PBE0 predicts that BiMg2VO6 in Pnma has an atomic volume of 13.2 Å³/atom.
optB88-vdW gives AuCu3-type Pd3La an atomic volume of 18.9 Å³/atom. Experiment gives Pd3La (Pm-3m) a volume of 18.98 Å³/atom (diffraction).
revPBE gives YAuGe in P63mc an atomic volume of 21.6 Å³/atom. When YAuGe (P63mc) is measured, the volume is 20.52 Å³/atom (diffraction).
r2SCAN gives monoclinic HgSb4S8 in C2/c an atomic volume of 25.4 Å³/atom. Experimentally, it has a volume of 24.23 Å³/atom (diffraction).
MACE-MPA-0 (a learned potential that was trained on PBE), at its own relaxed structure and not DFT's gives orthorhombic Li2SiO3 in Cmc21 an atomic volume of 10.2 Å³/atom. In experiments on it, the volume is 9.84 Å³/atom (diffraction).
optB88-vdW predicts that monoclinic TlAsSe2 in P21/c has an atomic volume of 28.5 Å³/atom. In the lab, TlAsSe2 (P21/c) shows a volume of 27.29 Å³/atom (293 K, diffraction).
B3LYP gives trirutile Ta2CoO6 an atomic volume of 11.7 Å³/atom. Experimentally, Ta2CoO6 (P42/mnm) has a volume of 11.43 Å³/atom (diffraction).
r2SCAN predicts that rhombohedral YCsTe3O8 in R-3 has an atomic volume of 17.4 Å³/atom. When YCsTe3O8 (R-3) is measured, the volume is 17.48 Å³/atom (298 K, diffraction).
PBE0 gives cubic SnVFe2 in Fm-3m an atomic volume of 14.2 Å³/atom. In experiments on it, the volume is 13.23 Å³/atom (diffraction).
HSEsol gives FeGe2 in I4/mcm an atomic volume of 14.3 Å³/atom.
HSEsol gives CdCl2-type NiCl2 an atomic volume of 21.1 Å³/atom. As measured, NiCl2 (R-3m) has a volume of 20.31 Å³/atom (diffraction).
r²SCAN-L gives cubic ThS in Fm-3m an atomic volume of 23.5 Å³/atom. Experimentally, it has a volume of 22.93 Å³/atom (diffraction).
r²SCAN+D4 gives half-Heusler PtYSb an atomic volume of 23.6 Å³/atom. In the lab, it shows a volume of 23.05 Å³/atom (diffraction).
vdW-DF-cx predicts that trigonal CsTa3O12Se2 in P-3m1 has an atomic volume of 15.6 Å³/atom. When it is measured, the volume is 15.47 Å³/atom (293 K, diffraction).
BEEF-vdW gives YB6 in Pm-3m an atomic volume of 9.8 Å³/atom.
PBE0 gives Ca12Al14O33 in I-4 an atomic volume of 14.6 Å³/atom.
LDA predicts that rock-salt BaS in Fm-3m has an atomic volume of 30.9 Å³/atom. In the lab, it shows a volume of 32.58 Å³/atom (diffraction).
optB88-vdW predicts that Ba2GdInTe5 in Cmc21 has an atomic volume of 36.8 Å³/atom. As measured, it has a volume of 35.32 Å³/atom (153 K, diffraction).
PBE gives body-centered cubic Ag3PO4 an atomic volume of 14.2 Å³/atom. Experimentally, Ag3PO4 (P-43n) has a volume of 13.68 Å³/atom (diffraction).
rVV10 gives La2Zr2O7 in Fd-3m an atomic volume of 14.7 Å³/atom. In the lab, it shows a volume of 14.26 Å³/atom (diffraction).
AM05 predicts that full-Heusler SnMnRh2 has an atomic volume of 14.8 Å³/atom. In the lab, it shows a volume of 15.27 Å³/atom (diffraction).
revPBE+D3 predicts that tetragonal Sn3NaK3Se8 in P4/nbm has an atomic volume of 29.2 Å³/atom.
LDA predicts that monoclinic KAsSe2 in Cc has an atomic volume of 27.9 Å³/atom. When KAsSe2 (P1) is measured, the volume is 30.79 Å³/atom (diffraction).
MS2 predicts that triclinic Ag2KSbS3 in P-1 has an atomic volume of 24.7 Å³/atom. Experiment gives it a volume of 24.70 Å³/atom (293 K, diffraction).
RPBE predicts that orthorhombic Cd3Cs2Te4 in Ibam has an atomic volume of 44.2 Å³/atom. Experiment gives it a volume of 37.08 Å³/atom (diffraction).
MS2 gives hexagonal Ti5Ge3 in P63/mcm an atomic volume of 15.8 Å³/atom. In the lab, it shows a volume of 16.06 Å³/atom (diffraction).
r²SCAN+U predicts that orthoferrite FeSmO3 has an atomic volume of 11.7 Å³/atom. As measured, it has a volume of 11.64 Å³/atom (296 K, diffraction).
HSEsol predicts that full-Heusler SnTiCo2 has an atomic volume of 13.6 Å³/atom. When it is measured, the volume is 14.02 Å³/atom (diffraction).
HSE06+D3 predicts that tetragonal CsO2 has an atomic volume of 23.5 Å³/atom. In the lab, CsO2 (I4/mmm) shows a volume of 24.55 Å³/atom (diffraction).
revPBE+D3 gives Nd3Te4 in I-43d an atomic volume of 29.3 Å³/atom. In the lab, it shows a volume of 29.95 Å³/atom (diffraction).
r²SCANh predicts that rock-salt LaSb in Fm-3m has an atomic volume of 35.2 Å³/atom. Experiment gives it a volume of 34.35 Å³/atom (diffraction).
PBE0 predicts that tetragonal FeCuSe2 in P-42m has an atomic volume of 22.8 Å³/atom. When FeCuSe2 (P-42c) is measured, the volume is 21.12 Å³/atom (diffraction).